First-principles data

compound & symmetry & system & method & result & expt. \\
\hline
trigonal Pb3HfTi2O9 & #164 & - & HSEsol & calculated minimum direct energy gap 3.496 eV & - \\
monoclinic SrHfTa2O8 & #8 & +0.75% biaxial strain parallel to (001) & SevenNet-0 (machine-learned potential) & mean atomic volume 14.5 A^3/atom & - \\
Tl4O3 & - & two-dimensional (2D) nanosheet & vdW-DF-cx & electron affinity 3.44 eV & - \\
cubic Ta (elemental tantalum) & #229 & - & DFT-PBE & mean atomic volume 18.2 A^3/atom & volume 18.01 Å³/atom (diffraction) \\